First-principles data

crystal  symmetry  system  method  remark  calculated band gap [eV]  experiment
NbWS2Se2  #156  under biaxial strain of -0.8% in the (0001) plane  PBE  -  0.00  -
Pb2SnTiO6  #99  under biaxial strain of -2% in the (001) plane  r²SCAN  -  2.61  -
Pb3Si  #187  -  PBEsol  -  0.00  -
strontium hafnium oxide  #63  -  PBEsol  -  4.06  SrHfO3 (cubic perovskite, Pm-3m): band gap = 6.1 eV
Ba3B2As4  #19  under 6 GPa  revPBE+D3(BJ)  -  0.53  -
InGaAlP3  #156  +3% [0001]/[11-20] shear strain  PBE  -  0.96  -
Hf2SnSiO8  #2  -  HSE06@PBE  -  4.85  -
TaRu  R-3m  -  r²SCAN  -  0.00  -
CuSbOSe  #160  under 4 GPa  PBE0  -  1.62  -
GaYAs2  #156  -  HSE06@PBE  -  0.73  -
Sc5InN6  #65  -  r2SCAN0  -  2.45  -
Ge4SSeTe2  #25  -  HSE06  -  0.52  -
zirconium oxide  #137  -  GW (G0W0 from PBE)  -  5.57  band gap = 5.8 eV (tetragonal)
CrSbCl  #156  -  LDA  not the ground state  0.00  -
ScInN2  P4/mmm  -  PBEsol  -  0.56  -
HfSi2C3  #156  -  HSEsol  -  1.22  -
NaCuO  #123  -  HSE06  -  2.11  -
spinel CuTi2S4  -  under 1.5 GPa  HSE06  -  0.00  CuTi2S4 (spinel, Fd-3m) at ambient pressure: band gap = 0 eV (metallic, no gap)
phenacite-type trigermanium tetranitride  -  starting from the P63 structure  PBE0@PBE  -  4.05  -
zircon-type scandium(III) phosphate  #141  -  LDA  -  4.61  optical gap = 7.5 eV (powder, exciton peak in VUV luminescence excitation spectrum)
Zn2SSe  #216  -  LDA  -  1.17  -
TaW  Cmmm  -1.5% uniaxial strain along [010]  r²SCAN  -  0.00  -
L10 NiFe  -  uniaxial strain ε = -0.75% along [001]  r²SCAN  -  0.00  -
NbTaRuCo5  Pmm2  -  WC  -  0.00  -
Au4In3Sn  Pmm2  -3% biaxial strain in the (010) plane  revTPSS  -  0.00  -
copper indium selenide  #160  under biaxial strain of -1.5% in the (10-10) plane  PBE  -  0.00  unstrained CuInSe2 (chalcopyrite, I-42d): band gap = 1.04 eV
ScInSe3  -  free-standing 2D crystal  HSE06  -  1.50  -
GaAl3PAs3  #160  under biaxial strain of -1% in the (0001) plane  PBEsol  -  1.20  -
CdHgTe2  P-4m2  +2% uniaxial strain along [100]  HSE06  -  0.47  -
W4S5Se3  P3m1  -0.5% biaxial strain in the (0001) plane  PBE0@PBE  -  1.84  -
Hg6S4SeTe  #156  -  PBEsol+D3(BJ)  -  0.00  -
InGa6AlN8  #6  under biaxial strain of -1% in the (010) plane  LDA  -  1.65  -